compound, symmetry, system, observed, method, remark, result
wolframite InTaO₄, -, "Mo-on-Ta substitution, 1 in 4", -, DD-r2SCANH, doubtful, computed width of the largest electronic gap close to EF 2.577 eV
W3S4Te2, Cm, "sheet, 1 layer", -, HSE06+D3(BJ), -, computed lowest direct bandgap 2.096 eV
Mn2Fe3Pt2Ni3, P4mm, -, -, GGA-PBEsol, not the ground state, ΔEf -0.05 eV atom⁻¹
CrAlSe₃, "P2₁/m, no. 11", -, -, HISS, -, hole effective mass mh* harmonically averaged over directions 0.536 m0; largest local magnetic moment (spin contribution) 3.182 μB
TaMo₁₅, "Pm3̄m, no. 221", "neutral antisite Ta on the Mo sublattice (site 1 of 4), 32-atom cell", -, LDA, -, electronic density of states near the Fermi level (within about 0.4 eV) 0.583 states/eV per atom
Ga₂Al₄P₅Se, "Cm, no. 8", far pair, -, MACE-MPA-0 (machine-learned potential), -, pair interaction energy E_int (negative values indicate attraction) 0.158 eV
ScPd₇Ge₂, -, "(100) surface slab, about 8 Å thick (on the ordered crystal's own axes), with Cu for the outermost Pd", -, BEEF-vdW, "doubtful: the cells may differ in a second way, such as a distortion that only some of them made, so their differences needn't come from the stated change", electronic density of states near the Fermi level (within about 0.2 eV) 0.430 states/eV per atom
SnF₃(001), "Fm3̄m, no. 225", 8.7 Å film, -, HSEsol, -, conduction band minimum below the vacuum level 3.83 eV
ScNb₂Rh₉, "P4/mmm, no. 123", -, -, GGA-PBEsol, -, bulk elastic modulus 253 GPa
Fe₅Al₆(001), "Immm, no. 71", 17.7 Å film, -, MGGAC, doubtful, work function Φ 4.74 eV
Li₂TlMnBr₆(100), "P1̄, no. 2", 20.8 Å film, -, GGA-PBEsol, -, surface formation energy 0.13 J/m^2
TiMo₂, "Fd3̄m, no. 227", "Mn-on-Mo substitution, 1 in 16", -, GGA-PBEsol, -, ΔE_sub -0.25 eV
CuIn₂Se₃Cl(010), "Cm, no. 8", 4.1 Å film, -, GGA-PBEsol, -, surface formation energy 0.33 J/m^2
FeGe2, I4/mcm, -, ordered moment 1.2 μB (for Fe), LDA, -, electronic density of states near the Fermi level (within about 0.4 eV) 0.610 states/eV per atom; spin polarisation near the Fermi level -29.11 %; largest local magnetic moment (spin contribution) 1.191 μB
LaYBi(100), "P4/nmm, no. 129", 4.6 Å film, -, LDA, doubtful: it includes the strain energy of another functional's geometry, surface formation energy 1.05 J/m^2
BaLa₂Zn₃, "P4/mmm, no. 123", -, -, PET-OMAD-S (machine-learned potential), doubtful: it relaxed to a cell whose proportions differ from the given one's by over 8%, Voigt–Reuss–Hill shear modulus 14.94 GPa; VRH Young's modulus 39.83 GPa; elastic stiffness c11 50.43 GPa; elastic stiffness c12 40.91 GPa; elastic stiffness c13 31.98 GPa; elastic stiffness c33 49.39 GPa
D019 Fe₃Ga(101̄0), -, 8.8 Å film, -, HSE06, -, magnetic moment per atom 2.06 Bohr magnetons per atom
AgPbAsS₃(001), "P2₁/c, no. 14", 7.3 Å film, -, HSE06, -, IP 5.58 eV
MnRhCl₆, "C2, no. 5", "two-dimensional (2D) nanosheet, 1 layer", -, r2SCAN+rVV10, -, largest local magnetic moment (spin contribution) 3.846 μB
AuCuSn₂, "R3̄, no. 148", -, -, GGA-PBEsol, -, electronic density of states near the Fermi level (within about 0.4 eV) 0.347 states/eV per atom
TiAuZnGa, "Pmmm, no. 47", "Cu-on-Zn substitution, 1 in 8", -, GGA-PBEsol, -, electronic density of states near the Fermi level (within about 0.4 eV) 0.619 states/eV per atom
Ba₂Mg₄Sn₃Sb, "P4̄m2, no. 115", "neutral Ar interstitial, 30-atom cell", -, HSE06, doubtful, electronic density of states near the Fermi level (within about 0.4 eV) 0.197 states/eV per atom
Ga₂AsSb(001), "P2₁, no. 4", 10.9 Å film, -, v2-sregTM, -, work function Φ 3.93 eV
KGdPdO₃, "C2/m, no. 12", -, -, GGA-PBEsol, -, minimum interatomic distance 1.958 Å
Au3Ag12Cu, P4/mmm, "Ni substituting for Au (site 1 of 2), 1 in 6", -, HSE06, -, electronic density of states near the Fermi level (within about 0.4 eV) 0.257 states/eV per atom
CdZn₄SeTe₄(112̄0), "R3m, no. 160", 4.3 Å film, -, HSE06, -, computed Eg 3.12 eV
HgZnSn₂Sb₄, "I4̄, no. 82", -, -, WC, -, Voigt–Reuss–Hill shear modulus 20.09 GPa; VRH Young's modulus 52.79 GPa; elastic stiffness c11 64.90 GPa; elastic stiffness c12 38.26 GPa; elastic stiffness c13 38.41 GPa
Fe₂Ir(100), "C2/m, no. 12", 12.5 Å film, -, HSE06, -, work function Φ 4.20 eV
ScW5, C2/m, -, -, HSE06, -, computed Eg 0.00 eV
α-SrGeP₂O₈, -, "neutral P self-interstitial, 48-atom cell", -, r2SCAN+D3(BJ), -, total spin magnetic moment of the cell 1 μB; largest local magnetic moment (spin contribution) 0.170 μB
NbVMo₃, "Cmcm, no. 63", -, -, r²SCAN, -, V/N 15.5 Å³/atom
Ca₆ZnAl(100), "I4/mmm, no. 139", 5.3 Å film, -, r²SCAN, -, average nearest-neighbor distance ⟨dNN⟩ 3.254 Å; film thickness t from the outermost nuclear positions 2.708 Å; minimum interatomic distance 3.046 Å